r2SCAN gives the (001) surface of Ta-W compound Ta$_{3}$W$_{4}$ (space group #139) a WF of 4.16 eV.
the study of adsorption in HSE06+D4 (starting from r²SCAN's structures) gives a (111)-oriented Cs$_{2}$NaMoCl$_{6}$ double perovskite surface (space group #225) an energy of adsorption of CO from the D4-corrected HSE06 hybrid functional of -0.24 eV.
r2SCAN gives the Ni-Pd compound NiPd$_{4}$ (space group #139) an average volume per atom of 14.2 A^3/atom.
PBEsol gives YAG (Y3Al5O12) (space group Ia-3d) a shear elastic modulus of 106 GPa and a modulus of elasticity in tension of 266 GPa. When Y3Al5O12 (Ia-3d) is measured, the shear modulus is 114 GPa (garnet) and the Young's modulus is 282 GPa (garnet, single crystal).
r2SCAN predicts that CeCuZnP2 (space group P3m1) has a shear elastic modulus of 43 GPa and a modulus of elasticity in tension of 110 GPa.
r²SCAN+U gives scandium chromium oxide (Sc$_{3}$CrO$_{6}$) (space group #148) an average volume per atom of 11.4 A^3/atom.
r2SCAN gives the (100) surface of indium aluminum phosphide (In$_{2}$AlP$_{3}$) (space group #119) a surface energy σ of 0.81 J m-2.
HSE06 gives rubidium tungsten fluoride (Rb$_{2}$WF$_{6}$) (space group #164) a theoretical E$_{g}$^dir of 2.04 eV and a theoretical E$_{g}$^SOC of 1.63 eV.
r2SCAN gives the (100) surface of Pm-Au compound PmAu$_{5}$ (space group #216) a WF of 4.72 eV.
r²SCAN+rVV10 gives the (120) surface of scandium telluride (Sc$_{5}$Te$_{4}$) (space group #87) a WF of 3.28 eV.
r2SCAN predicts that the Cl$_{\mathrm{i}}$ defect in zirconium tantalum nitride (Zr$_{3}$Ta$_{3}$N) (space group #227) (remark: with one N atom pushed out of its site, with the framework broken) has an E$_{b}$ of one added Cl atom of 1.15 eV.
r2SCAN gives scandium nickel silicide (Sc$_{3}$Ni$_{2}$Si$_{3}$) (space group #63) a shear elastic modulus of 82 GPa and a modulus of elasticity in tension of 203 GPa.
r2SCAN predicts that the Zr-Co-Ni compound Zr$_{2}$CoNi (space group #225) has a magnetic moment per atom of 0.04 μB/atom.
GLLB-SC predicts that roquesite (CuInS$_{2}$) has a theoretical GLLB-SC band gap of 1.13 eV. Experiment gives it a band gap of 1.55 eV (chalcopyrite, direct).
r²SCANh gives Cu$_{2}$Mg$_{28}$AlO$_{28}$(AsO$_{4}$) (space group #65) (NSP calculation) a ΔH$_{f}$ of -2.74 eV/atom.
learned potential, on a structure that it relaxed and DFT didn't gives the (210) surface of iron nickel silicide (FeNiSi) (space group #62) (slab: large) a machine-learning force field (MLFF) adsorption energy ΔE$_{ads}$ of Cl at a geometry relaxed only with the MLFF of -1.19 eV, an OH adsorption energy from a machine learning potential (structure relaxed with that potential, not DFT) of -0.58 eV and a MLIP-predicted ΔE_Cl* − ΔE_OH* on a structure relaxed with the MLIP only of -0.619 eV.
r2SCAN predicts that strontium lead nitride (Sr$_{7}$Pb$_{3}$N$_{2}$) (space group #65) has an average volume per atom of 29.6 A^3/atom.
r²SCAN+rVV10 predicts that a (213)-oriented Ag$_{2}$CuSbS$_{4}$ surface (space group #121) has a surface energy σ of 0.50 J m-2.
r2SCAN gives tetragonal Sr$_{8}$Fe$_{8}$O$_{23}$ an average volume per atom of 11.6 A^3/atom. Experimentally, it has a volume of 11.79 Å³/atom (diffraction).
r2SCAN gives the (110) surface of Ti-Pd compound Ti$_{3}$Pd$_{5}$ (space group #123) a WF of 4.34 eV.
PBEsol predicts that the (11$\bar{2}$0) surface of Zr-Cu-In compound Zr$_{5}$CuIn$_{3}$ (space group #189) has a surface energy σ of 1.76 J m-2.
r2SCAN predicts that the Ba-Ag-Au compound Ba$_{3}$Ag$_{4}$Au$_{4}$ (space group #71) has a density of 9.11 g/cc, a signed distance to the hull of all other phases (positive above) of 36 meV/atom, an E$_{coh}$ of 3.34 eV/atom and a DOS(E$_{F}$) of 0.31 per eV per atom.
HSE06 gives lead mercury cadmium selenide (PbHg$_{7}$Cd$_{24}$Se$_{32}$) (space group #215) a theoretical band gap of 0.76 eV.
r²SCAN (on a learned potential's structures, which DFT didn't relax again where its forces were small, with any size correction from that potential's own relaxations) predicts that CaSeO$_{3}$ (space group #14) (ion: Cu, by: interstitial, directions: 1) (remark: here with no correction for the supercell's size) has a migration energy E$_{m}$ of Cu_i along the easiest route of 0.621 eV.